## Sr4O2TeSe in Amm2
HSE06 results
computed band gap: 2.42 eV

## Pd9InPb2 in P-3m1
mBEEF results
remark: doubtful: it includes the strain energy of another functional's geometry
formation energy: -0.37 eV/atom

## HfSi5N8 in F-43m
PBEsol results
computed smallest direct gap: 3.377 eV

## MgPb2Sn2Se5 in R3m, on the lattice of MgPb2Sn2S5
revTPSS results
density of states within about 0.2 eV of the Fermi level: 0.050 states/eV per atom

## scheelite-type samarium arsenate, +1.6% biaxial strain in the (001) plane, other dimensions held
PBEsol results
mean distance to the nearest neighbour: 1.837 Å
shortest distance from O to its first shell of neighbours: 1.717 Å
longest distance from O to its first shell of neighbours: 1.717 Å

## scandium oxide (Sc2O3) in C2/m
SOGGA11 results
remark: doubtful
mean electron effective mass: 3.02 m_e

## CsZnCoH6 in P312, at 3 GPa
DD-RSH-CAM results
computed smallest direct gap: 4.607 eV

## B2 PdIn
MS2 results
remark: doubtful: it includes the strain energy of another functional's geometry
formation energy: -0.58 eV/atom
experiment: formation enthalpy -122.8 kJ/mol (powder, 320 K, liquid-tin solution calorimetry)

## LiNbO3-type magnesium titanate in R3c, +1% biaxial strain in the (0001) plane
PBEsol results
computed band gap: 3.47 eV
experiment: unstrained MgTiO3 (geikielite, R-3): band gap 3.7 eV

## Ni5Al3 in P3m1
PBEsol+DMFT results
largest lasting moment of a d shell in the paramagnet: 0.380 μB
largest instantaneous moment of a d shell: 1.040 μB
mass enhancement of the quasiparticles: 2.143

## Al6C3N2 in R-3m, -1% uniaxial strain along [1-100]
MACE-MPA-0 (machine-learned potential) results
volume: 11.5 Å³/atom
experiment: unstrained Al6C3N2 (R-3m): volume 11.08 Å³/atom (diffraction)

## Sr2Fe3O5 in Cmmm
PBEsol results
formation energy: -1.79 eV/atom

## Pb2Cd3SnSe6 in P3m1
MS-PBEl results
formation energy: -0.43 eV/atom

## Ag5Si in C2/m
PBEsol results
volume: 16.3 Å³/atom

## famatinite Cu3SbS4 in I-42m
mBEEF results
density of states within about 0.2 eV of the Fermi level: 0.154 states/eV per atom

## Be2Mg3Se2Te3 in R3m, -2% biaxial strain in the (0001) plane
HSE06 results
volume: 25.4 Å³/atom

## Ca2MgCu2 in Immm
LDA results
density of states within about 0.2 eV of the Fermi level: 0.605 states/eV per atom

## YLuH2O2S2 in Pm, +2.4% biaxial strain in the (001) plane, other dimensions held
DSH results
computed smallest direct gap: 5.071 eV
median energy of the optical transitions: 8.847 eV

## CoCu2 in P21/m
SevenNet-l3i5 (machine-learned potential) results
remark: not the ground state
volume: 11.4 Å³/atom

## Nb2TaSiGe5 in C2, -1.2% biaxial strain in the (001) plane
PBEsol+DMFT results
computed band gap: 0.00 eV

## Al4Ge4Te3S in Pm, on the lattice of Ga4Ge4Te3S
HSE12 results
computed smallest direct gap: 1.451 eV

## PdNiSi in P4/nmm
PBEsol results
formation energy: -0.73 eV/atom

## NbMo2PtTe8 in P2/m
rev-vdW-DF2 results
formation energy: -0.13 eV/atom

## Nb3Co2NiSi3 in P3m1
BEEF-vdW results
volume: 15.4 Å³/atom

## C6H4Br2O2Se in Pc, at 1 GPa
HSE06+D3(BJ) results
remark: doubtful
hole mass (harmonic mean over directions): 4.322 m_e

## Zn2V3MnO8 in R-3m
PBEsol+DMFT results
largest lasting moment of a d shell in the paramagnet: 4.578 μB
largest instantaneous moment of a d shell: 4.628 μB

## CuGePS in R3m, +3% shear strain between [0001] and [1-100]
PET-OMAD-S (machine-learned potential) results
energy relative to the unstrained cell: 1.766 meV/atom
shear stress: 1.008 GPa

## Mg2Hg2ZnSe5 in Imm2
PBEsol results
formation energy: -0.68 eV/atom

## Ta4Mo3 in C2/m, -1% biaxial strain in the (001) plane
SOGGA11 results
volume: 16.9 Å³/atom

## K6Fe2O5 in Cm, +0.8% uniaxial strain along [001]
HSE06 results
remark: doubtful: the cell may not be fully relaxed
lattice constant a: 6.872 Å
lattice constant b: 11.46 Å
mean distance to the nearest neighbour: 2.234 Å
shortest distance from O to its first shell of neighbours: 1.849 Å
longest distance from O to its first shell of neighbours: 1.888 Å
mean transverse strain: -0.292 %

## Sr2VGeO6 in Fm-3m, +1.5% shear strain between [001] and [110]
PBEsol+DMFT results
remark: doubtful: the cells may differ in a second way, such as a distortion that only some of them made, so their differences needn't come from the stated change
computed band gap: 0.51 eV

## C6H7NO3 in P21/m, at 3 GPa
r2SCAN+rVV10 results
volume: 7.8 Å³/atom
experiment: C6H7NO3 (P21/m) at ambient pressure: volume 9.54 Å³/atom (200 K, diffraction)